Calculated properties

crystal  symmetry  case  experiment  functional  remark  result
zinc blende GaP  F-43m, cubic  (110) surface, 15.6 Å film  bulk GaP (F-43m): smallest direct gap = 2.78 eV (E0 end point of the alloy series)  GLLB-SC  -  calculated smallest direct gap 2.636 eV
CaMgHf2P4  P4/mmm  In substituting for Mg, 1 in 8  -  PBE  doubtful  substitution energy 1.17 eV